α-germanium monotelluride ((0001)-plane biaxial strain: +2%, cell clamped out of plane) was studied in HSE03, where its theoretical band gap equals 0.7 eV. When unstrained GeTe (R3m) is measured, the optical gap is 0.5 eV. Within r2SCAN meta-GGA, monoclinic C8 Pb1 Si7 in Pm is found to have a hole mass (harmonic mean over directions) of 0.613 m_e. Within DFT (PBEsol), hexagonal Pt1 Ru5 in P-6m2 is found to have a lowest optical phonon at the zone centre (negative if imaginary) of 72.61 cm⁻¹. Within RPBE, monoclinic Ge1 Ni4 Si3 in Pm (16 GPa) is found to have a density of states at the Fermi level of 0.247 states/eV per atom. Fe2Co2PdNi3 in Pmm2 (+1.5% shear strain between [100] and [010]) was studied in DFT (PBEsol), where its mean distance to the nearest neighbour equals 2.461 Å, its shortest distance from Fe to its first shell of neighbours equals 2.436 Å and its longest distance from Fe to its first shell of neighbours equals 2.578 Å. rhombohedral Bi3 Sb5 in R3m ((0001)-plane biaxial strain: +1.5%) was studied in DFT (PBEsol), where its energy relative to the unstrained cell equals 4.014 meV/atom and its mean in-plane stress, positive in tension equals 1.344 GPa. Ca3ZnSe4 in Pm-3m was studied in DFT (PBEsol), where its bulk modulus equals 55 GPa. tetragonal Al2 O6 Ti1 Y1 in I-42m (in the YLuAl2O6 lattice) was studied in DFT (PBE) (remark: doubtful: the gap is so narrow that the bands may be crossed or inverted), where its theoretical band gap equals 0.0 eV. Within GFN1-xTB (tight binding), ZrTi5N6 in C2/m is found to have a bulk modulus of 231 GPa. Within DFT-LDA, an isolated sheet of KI (potassium iodide) is found to have a formation energy of -1.8 eV per atom. Within DFT-LDA, monoclinic Mo1 Sn1 Te4 in P2/m is found to have a density of states within about 0.2 eV of the Fermi level of 0.671 states/eV per atom. Within DFT (PBEsol), tetragonal Al3 Ir1 Ru4 Ti2 in P4mm is found to have a formation energy of -0.8 eV per atom. Within GW (G0W0 from PBE), tetragonal K1 Mg1 Sb1 in P4/nmm (in the KMgBi lattice) is found to have a theoretical band gap of 1.7 eV. Within PET-OMat-S (machine-learned potential), orthorhombic Cu3 Nb1 S2 Te2 in Cmm2 is found to have a formation energy of -0.3 eV per atom. Within DFT (PBEsol), monoclinic In1 N5 Sc4 in C2/m is found to have a formation energy of -1.6 eV per atom. Within DFT (PBEsol), a sheet of NaNbCl6 is found to have a lattice constant a of 6.489 Å, a lattice constant b of 6.856 Å, a mean distance to the nearest neighbour of 2.406 Å and a height between the outermost atoms of 9.280 Å. anti-Ruddlesden-Popper Sr4Sb2O was studied in DFT (PBE), where its bulk modulus equals 41 GPa. Within WC, tetragonal Hf1 N5 Zr4 in I4/m ((100)-plane biaxial strain: +3.6%) is found to have a density of states within about 0.2 eV of the Fermi level of 0.334 states/eV per atom. An isolated sheet of HfSe2 (hafnium diselenide) (ε_biax = -0.5% in plane) was studied in BLYP, where its theoretical smallest direct gap equals 1.293 eV. Within DFT (PBEsol), In2GaTlSb4 in Pm is found to have a mean distance from the Tl site to its 4 nearest neighbours of 2.856 Å. Within SevenNet-0 (machine-learned potential), SrPbHf2O6 in P4/mmm is found to have a shear modulus (Hill average) of 87.37 GPa, a Young's modulus (Hill average) of 223.2 GPa, an elastic constant C11 of 323.8 GPa, an elastic constant C12 of 89.49 GPa, an elastic constant C13 of 88.98 GPa and an elastic constant C33 of 322.8 GPa. Within DFT (PBE), monoclinic Ge1 I3 Na1 in P2_1/m is found to have a volume of 42 Å³ per atom. Sr2TiCrO6 in P4/mmm was studied in DFT (PBEsol), where its volume equals 11 Å³ per atom. monoclinic Al1 Ga1 In1 P3 in Cm was studied in DFT (PBE), where its volume equals 23 Å³ per atom. Within vdW-DF-cx, cubic Br6 P1 Rb3 in Fm-3m is found to have a theoretical band gap of 2.5 eV. PrZn5 in P6/mmm was studied in MACE-MPA-0 (machine-learned potential), where its formation energy equals -0.3 eV per atom. trigonal Al1 Ga1 P2 in P3m1 was studied in revPBE, where its volume equals 21 Å³ per atom. Within CHGNet 0.3.0 (machine-learned potential), Ti4AlN3 in P63/mmc (+0.8% biaxial strain in the (0001) plane) is found to have a volume of 12 Å³ per atom. Measurements on unstrained Ti4AlN3 (P63/mmc) find a volume of 11.33 Å³/atom (diffraction). rhombohedral Ir1 Ru3 in R-3m was studied in PET-OMat-S (machine-learned potential), where its volume equals 14 Å³ per atom. orthorhombic Hf1 S4 Sn1 in Cmmm (1.5 GPa) was studied in PET-MAD-S 1.6 (machine-learned potential), where its volume equals 22 Å³ per atom. tetragonal SbO2 (antimony(III,V) oxide) in I4_1/amd was studied in PW91, where its formation energy equals -1.0 eV per atom. Experimentally, Sb2O4 (phase not stated) has a formation enthalpy of -895.81 kJ/mol (298 K). Within r2SCAN+rVV10, orthorhombic Co1 Fe1 in Imma (remark: doubtful: it includes the strain energy of another functional's geometry) is found to have an energy relative to the R-3m order of -3.661 meV/atom.